Calculated properties

formula; symmetry; system; theory; remark; result; expt.
ZrMoN2; P-6m2; -2% (10-10) biaxial strain; DFT (r2SCAN); -; atomic volume 10.7 Å^3/atom; -
VNbO4; Pc; -; DFT-PBEsol; -; "electronic density of states near the Fermi level (within about 0.4 eV) 0.404 states/eV per atom; spin polarisation in the vicinity of the Fermi level 68.87 %; maximum site-projected spin moment 1.621 μ_B"; -
SnGe5N8; R-3m; -; DFT-PBEsol; -; calculated bandgap energy 1.53 eV; -
TaVS5; Cmmm; -; DFT-PBE; -; atomic volume 32.0 Å^3/atom; -
InGa3P2Sb2; R3m; -; DFT-PBE; -; enthalpy of formation -0.19 eV/atom; -
Sc3GaAlN5; I4mm; +1.5% (001) biaxial strain; MACE-MPA-0+D3(BJ) (machine-learned potential); -; atomic volume 10.7 Å^3/atom; -
cristobalite-type boron phosphate; I-4; -1.5% axial strain along [110] at fixed cross-section; RPBE; -; effective mass of electrons 0.59 m₀; -
BaTaO3; Pm-3m; -1.5% biaxial strain in the (111) plane; PW91; doubtful; electronic density of states near the Fermi level (within about 0.2 eV) 0.239 states/eV per atom; -
HgMg3S3Se; P3m1; -; DFT-PBE; -; bulk modulus B 51 GPa; -
silver; -; -; SCAN; doubtful; electronic density of states near the Fermi level (within about 0.2 eV) 0.255 states/eV per atom; -
PbSi4Ge5; I-4m2; -; revTPSS; -; electronic density of states near the Fermi level (within about 0.2 eV) 0.061 states/eV per atom; -
fluorite-type platinum dialuminide; Fm-3m; -; DFT (r2SCAN); without LO-TO splitting; top zone-centre optical mode 298 cm⁻¹; -
MoSi2-type Hf2Cu; I4/mmm; -0.8% (001) biaxial strain; r2SCAN+SOC; -; "electronic density of states near the Fermi level (within about 0.2 eV) 0.453 states/eV per atom; average v_F 3.889 10⁵ m/s"; -
Sn2ZrTiO6; P4/mmm; -; DFT-PBE; -; calculated smallest direct gap 1.144 eV; -
Ba2LaTaO6; C2/m; -; DFT-PBEsol; -; enthalpy of formation -3.17 eV/atom; -
ScTeCl; -; free-standing 2D crystal, +1% uniaxial strain along the shortest lattice vector; DFT (LDA); -; effective mass of electrons 0.88 m₀; -
BiP4TaO10; Pc; -; MACE-MPA-0 (machine-learned potential); -; enthalpy of formation -1.88 eV/atom; -
ordered Mo0.25W0.75S2; Imm2; +1.6% (001) biaxial strain; optB88-vdW; -; calculated bandgap energy 0.91 eV; Mo0.25W0.75S2 (alloy, P63/mmc): band gap = 2.27 eV (1 layer, 300 K, scanning tunnelling spectroscopy)
TaMoC2; P-6m2; at the lattice parameters of TaNbC2; DFT-PBEsol; -; "electronic density of states near the Fermi level (within about 0.2 eV) 0.463 states/eV per atom; average v_F 5.494 10⁵ m/s"; -
tantalum digermanide; Pnma; at the lattice parameters of MoGe2; DFT-PBE; -; "nearest-neighbor distance averaged over all atoms 2.589 Å; average distance from the Ta site to its 9 nearest neighbors 2.693 Å"; -
CoCuAl; I4mm; -; PET-OMat-S (machine-learned potential); -; "C44 113.7 GPa; polycrystalline Poisson's ratio ν (Hill average) 0.307; longitudinal acoustic velocity (polycrystalline average) 5.914 km/s; transverse elastic wave velocity in the polycrystal 3.121 km/s; Θ_D (elastic) 454.4 K"; -
ordered In0.75Ga0.25N; Pm; -1% (001) biaxial strain; DFT-PBE; -; "strain energy 2.179 meV/atom; average of the two in-plane principal stresses (tension taken as positive) -2.345 GPa"; -
rock-salt TiN; Fm-3m; -; DFT-PBE; -; "electronic density of states near the Fermi level (within about 0.2 eV) 0.427 states/eV per atom; average v_F 6.993 10⁵ m/s"; -
Mn3Ir2Al3; P-6m2; under uniaxial strain of -2% in the [0001] direction; DFT-PBE; -; "electronic density of states near the Fermi level (within about 0.2 eV) 0.563 states/eV per atom; spin polarisation in the vicinity of the Fermi level -25.30 %; maximum site-projected spin moment 3.219 μ_B; strain energy 4.987 meV/atom; σ (uniaxial, tension positive) -5.931 GPa"; -
NiAs-type iron telluride; -; -; DFT-PBE; -; net magnetization 0.75 μ_B/atom; -
VN; P63/mmc; -2% biaxial strain in the (0001) plane; DFT (LDA); -; atomic volume 8.0 Å^3/atom; unstrained VN (Fm-3m): volume = 8.79 Å³/atom (diffraction)
InGa3As4; Amm2; -; SevenNet-0 (machine-learned potential); -; atomic volume 25.2 Å^3/atom; -
lanthanum tantalate; I-4m2; -; RPBE; doubtful: it includes the strain energy of another functional's geometry; enthalpy of formation -3.01 eV/atom; -
rutile titanium dioxide; -; -1.5% (001) biaxial strain; DFT-PBE; doubtful; effective mass of electrons 0.87 m₀; unstrained TiO2 (anatase, I41/amd): electron mass = 1 m_e (single crystal)
CoPd; Pm-3m; -; r2SCAN+rVV10; -; atomic volume 13.6 Å^3/atom; -
Fe2Co4PbSi; R-3m; -; DFT-PBE; -; maximum site-projected spin moment 2.735 μ_B; -
PtFe3SiS2; R-3m; at the lattice parameters of PtCo3SiS2; DFT-PBEsol; -; net magnetization 0.77 μ_B/atom; -